First-principles data

- Sr2GeMnO6 (P-3m1, No. 164), at 3 GPa: DFT (PBEsol) (remark: not the ground state) directional harmonic mean hole mass ⟨1/m_h*⟩⁻¹ 2.708 mₑ, highest spin moment of any atom 2.355 Bohr magnetons
- HfCrCN (R3m, No. 160): MACE-MPA-0 (machine-learned potential) (remark: without LO-TO splitting) ω_max(Γ) 496 1/cm
- LaYAl2O6 (R32), +5.4% shear strain between [1-100] and [0001]: DFT (PBE) average nearest-neighbour interatomic distance 1.997 Å, min. La–1NN distance 2.411 Å, d_max from La to its first coordination shell 2.494 Å
- half-Heusler TiPtSn (F-43m), +3% biaxial strain in the (001) plane: DFT (PBE) calculated energy band gap 0.62 eV
- In3Ga4AlAs8 (Pm, No. 6): PBE+D3(BJ) calculated energy band gap 0.00 eV
- MnFe2Co (R-3m), +2% uniaxial strain along [11-20], other dimensions held: DFT (PBE) (remark: doubtful) net spin moment 1.01 μ_B/atom
- NaMgAs (P4/nmm, No. 129): PET-MAD-S 1.6 (machine-learned potential) arithmetic mean of the Voigt and Reuss shear moduli 24.55 GPa, polycrystalline Young's modulus (Hill) 60.36 GPa, elastic constant C11 87.74 GPa, elastic constant C12 4.83 GPa, elastic constant C13 18.56 GPa, elastic constant C33 74.95 GPa
- cubic lanthanum titanium trioxide, biaxially strained by +1.2% in the (001) plane: optB88-vdW volume per atom 12.5 Å³ per atom [measured: unstrained LaTiO3 (Pm-3m): volume 12.05 Å³/atom (diffraction)]
- γ-germanium telluride (Pnma, No. 62): rev-vdW-DF2 volume per atom 27.0 Å³ per atom [measured: GeTe (Fm-3m): volume 26.81 Å³/atom (diffraction)]
- Ru2GaP (P21, No. 4): MACE-MPA-0 (machine-learned potential) arithmetic mean of the Voigt and Reuss shear moduli 75.09 GPa, polycrystalline Young's modulus (Hill) 195.8 GPa, VRH Poisson's ratio 0.303, v_L (polycrystal) 5.397 km s⁻¹, transverse elastic wave velocity in the polycrystal 2.866 km s⁻¹, Debye temperature from elastic constants 398.0 K
- InGaAl2O6 (R3, No. 146), at 7.5 GPa: HSE06@PBE calculated E_g (direct) 5.394 eV
- InAlO3 (R3, No. 146), biaxially strained by -1% in the (0001) plane: DFT (PBEsol) strain along the (0001) plane normal 0.666 %
- RbNi2F6 (C2/c, No. 15): PBE+U E_form -2.37 eV/atom
- Mn2NiAgAl4 (Pmmm, No. 47): PET-OMat-S (machine-learned potential) E_form -0.29 eV/atom
- In3AlP4 (P-43m, No. 215), (001) biaxial strain, ε_∥ = +2.4%, ε_⊥ = 0: SevenNet-0 (machine-learned potential) E_strain 11.59 meV per atom, mean in-plane stress σ_∥ (positive = tensile) 2.937 GPa
- cubic lanthanum aluminate, uniaxial strain ε = +3% along [110]: WC electron effective mass 0.55 mₑ
- SrAuMnAs2 (I-4m2, No. 119): DFT (r2SCAN) density 7.369 g cm⁻³, average nearest-neighbour interatomic distance 2.767 Å, unit-cell parameter a 4.180 Å, c-axis lattice parameter 12.62 Å, mean Au-site bond distance (CN = 4) 2.622 Å
- MgCdS2 (P4/mmm, No. 123): PET-MAD-S 1.6 (machine-learned potential) E_form -1.21 eV/atom
- ZrTi6PtSi8 (Pm, No. 6), uniaxial strain ε = +0.75% along [001]: DFT (r2SCAN) unit-cell parameter a 5.011 Å, unit cell dimension b 3.673 Å, c-axis lattice parameter 13.21 Å, density 5.450 g cm⁻³, average nearest-neighbour interatomic distance 2.488 Å, min. Si–1NN distance 2.399 Å
- EuIrP (P213, No. 198): PBE+U E_form -1.02 eV/atom
- WMoTeSe3 (P1, No. 1), uniaxial strain ε = +1% along [001]: rVV10 (remark: doubtful: it relaxed to a cell whose proportions differ from the given one's by over 8%) volume per atom 22.8 Å³ per atom
- W4S3Se5 (P3m1), P3m1 order with 15% unlike pairs: DFT (PBE) (remark: doubtful: it includes the strain energy of another functional's geometry) E_rel (reference: P3m1 ordering, 30% unlike pairs) 1.801 meV per atom
- GeSi3O8 (C2, No. 5), biaxially strained by +1% in the (001) plane: rigid-ion Morse (force field) E_strain 0.324 meV per atom, mean in-plane stress σ_∥ (positive = tensile) 0.336 GPa
- 2H-aluminum nitride, applied [0001]–[11-20] shear of +3.6%: HSE06@PBE calculated energy band gap 5.56 eV [measured: unstrained AlN (2H, P63mc): band gap 6.2 eV (direct)]